Calculated properties

At the r2SCAN level, copper gallium aluminum telluride (Cu2GaAlTe4) in I-4 (remark: without LO-TO splitting) shows a highest zone-center phonon of 303 cm-1.
According to PBEsol, chalcostibite copper antimony disulfide (-1.5% biaxial strain in the (001) plane) (remark: without LO-TO splitting) has a highest zone-center phonon of 351 cm-1. As measured, CuSbS2 (chalcostibite, Pnma) has a highest zone-centre phonon of 335 cm⁻¹ (film, Raman).
At the PET-OMat-S (machine-learned potential) level, IrCu2 intermetallic in C2/m (remark: without LO-TO splitting) shows a highest zone-center phonon of 244 cm-1.
At the r2SCAN level, beryllium copper tin telluride (BeCu2SnTe4) in I-4 (remark: without LO-TO splitting) shows a highest zone-center phonon of 420 cm-1.